Computed values

formula	symmetry	system	experiment	method	remark	result
As2Sb2SeTe5	Cm	-	-	PBEsol	doubtful: the gap is so narrow that the bands may be crossed or inverted	computed smallest direct gap 0.198 eV
monoclinic ordered In₀.₇₅Al₀.₂₅N	#8	-	-	PBEsol	-	hole mass (harmonic mean over directions) 0.175 m_e
tetragonal YGaAl₂N₄	#111	-	-	SevenNet-l3i5 (machine-learned potential)	-	volume 12.9 Å³ per atom
rhombohedral CaHfO₂F₂	#160	-2.4% uniaxial strain along [11-20]	-	HSE06@PBE	-	computed smallest direct gap 7.665 eV
Ga2Al3P2As3	R3m	-	-	PBEsol	-	lattice constant a 3.951 Å; lattice constant c 48.36 Å; density 3.863 g/cm³; mean distance to the nearest neighbour 2.404 Å; shortest distance from As to its first shell of neighbours 2.430 Å; longest distance from As to its first shell of neighbours 2.457 Å
orthorhombic Pd₂Ni₃	#71	no spin	-	r2SCAN	doubtful: it includes the strain energy of another functional's geometry	energy relative to the ferromagnetic start 105.2 meV per Ni atom
orthorhombic Ti₂CN	#47	Pmmm order	-	TPSS	-	density of states within about 0.4 eV of the Fermi level 0.319 states/eV per atom
Na2Pb6BiSbO12	R-3	-	-	SevenNet-l3i5 (machine-learned potential)	-	bulk modulus 67 GPa
rhombohedral ordered Ga₀.₂Al₀.₈P₀.₂As₀.₈	#160	+1% biaxial strain in the (0001) plane	-	r2SCAN	-	energy relative to the unstrained cell 2.464 meV/atom; mean in-plane stress, positive in tension 1.730 GPa
tetragonal ordered Ti₀.₅Zr₀.₅SiO₄	#82	-	-	PBE	-	density 4.657 g/cm³; mean distance to the nearest neighbour 1.736 Å; lattice constant a 4.687 Å; lattice constant c 10.49 Å; mean distance from the Ti site to its 8 nearest neighbours 2.142 Å
Hf₂ZrS₆	-	nanosheet, +1% biaxial strain in its plane	-	PBE	doubtful	mean electron mass 0.48 electron masses
rhombohedral RhCo₃Pt	#160	-0.8% biaxial strain in the (0001) plane	-	LDA	-	density of states within about 0.2 eV of the Fermi level 1.342 states/eV per atom; spin polarisation near the Fermi level -26.19 %; largest spin moment on one atom 1.666 μB
monoclinic Ta₅NbN₃	#8	-	-	MACE-MPA-0 (machine-learned potential)	-	volume 13.6 Å³ per atom
fluorite-type CoSi2	Fm-3m	at 6 GPa	CoSi2 (Fm-3m) at ambient pressure: volume = 12.87 Å³/atom (diffraction)	r2SCAN	-	volume 12.2 Å³ per atom
sulvanite-type copper tantalum telluride	-	-	-	PBE	-	hole mass (harmonic mean over directions) 0.431 m_e
delta-niobium nitride	-	-	volume = 10.57 Å³/atom (diffraction)	r2SCAN	-	volume 11.0 Å³ per atom
cubic perovskite potassium magnesium fluoride	-	-1.5% uniaxial strain along [110]	unstrained KMgF3 (perovskite, Pm-3m): density = 3.15 g/cm³ (single crystal, 293 K, bulk density)	PBEsol	-	density 3.185 g/cm³; mean distance to the nearest neighbour 2.144 Å; shortest distance from K to its first shell of neighbours 2.775 Å; longest distance from K to its first shell of neighbours 2.829 Å; mean transverse strain 0.367 %
In3Ga2Sb5	R3m	-1% biaxial strain in the (0001) plane	-	MACE-MPA-0 (machine-learned potential)	-	energy relative to the unstrained cell 1.951 meV/atom; mean in-plane stress, positive in tension -0.940 GPa
tetragonal GeSc₂Se₂Te₂	#119	-0.8% biaxial strain in the (001) plane	-	PBEsol	-	energy relative to the unstrained cell 2.005 meV/atom; mean in-plane stress, positive in tension -1.390 GPa
HfZr4O10	I4/m	+0.75% biaxial strain in the (001) plane	-	PBEsol	-	lattice constant a 8.057 Å; lattice constant c 5.043 Å; density 7.135 g/cm³; mean distance to the nearest neighbour 2.192 Å; shortest distance from O to its first shell of neighbours 2.187 Å; longest distance from O to its first shell of neighbours 2.204 Å
monoclinic ZrPtS₄	#10	+6.75% shear strain between [010] and [001]	-	HSE06@PBE	doubtful: the step to a band edge, which was taken from another method's bands, may not hold here	computed band gap 1.01 eV
ZrSSe	-	nanosheet	-	HSE06@PBE	-	computed smallest direct gap 1.582 eV
rhombohedral ordered Mg₀.₅Zn₀.₅O	#166	R-3m order with 38% unlike pairs	Mg0.5Zn0.5O (alloy, P63mc): band gap = 4.5 eV (film)	PBE	-	computed band gap 2.06 eV
VZrRuN3	P-6	-	-	vdW-DF-C09	doubtful: it includes the strain energy of another functional's geometry	energy of formation -0.85 eV per atom
tetragonal ordered GeS₀.₈Se₀.₂	#139	-	-	PET-OMat-S (machine-learned potential)	without LO-TO splitting	top optical phonon 232 cm⁻¹
rhombohedral antimony	#166	at 1 GPa	Sb (R-3m) at ambient pressure: highest zone-centre phonon = 150.8 cm⁻¹ (single crystal, 290 K, femtosecond pump-probe reflectivity)	PBEsol	without LO-TO splitting	top optical phonon 137 cm⁻¹
orthorhombic CuAl₃	#65	-	-	EAM (force field)	-	volume 14.0 Å³ per atom
tetragonal Ba₂VCrO₆	#123	-	-	CHGNet 0.3.0 (machine-learned potential)	-	shear modulus (Hill average) 64.68 GPa; Young's modulus (Hill average) 166.5 GPa; elastic constant C11 192.4 GPa; elastic constant C12 102.7 GPa; elastic constant C13 94.02 GPa; elastic constant C33 209.3 GPa
orthorhombic Ba₃HfTi₂O₉	#25	+1.6% uniaxial strain along [010]	-	r2SCAN	-	longest distance from O to its first shell of neighbours 2.140 Å; mean transverse strain -0.441 %
rhombohedral ScBi₂FeO₆	#146	-	-	r²SCAN+rVV10	not the ground state	largest spin moment on one atom 3.856 μB
trigonal HfSiC₂	#156	+0.75% shear strain between [1-100] and [0001]	-	HSE06@PBE	-	computed band gap 1.88 eV
tetragonal Hf₃TaC₄	#123	-	-	PET-MAD-S 1.6 (machine-learned potential)	without LO-TO splitting	top optical phonon 628 cm⁻¹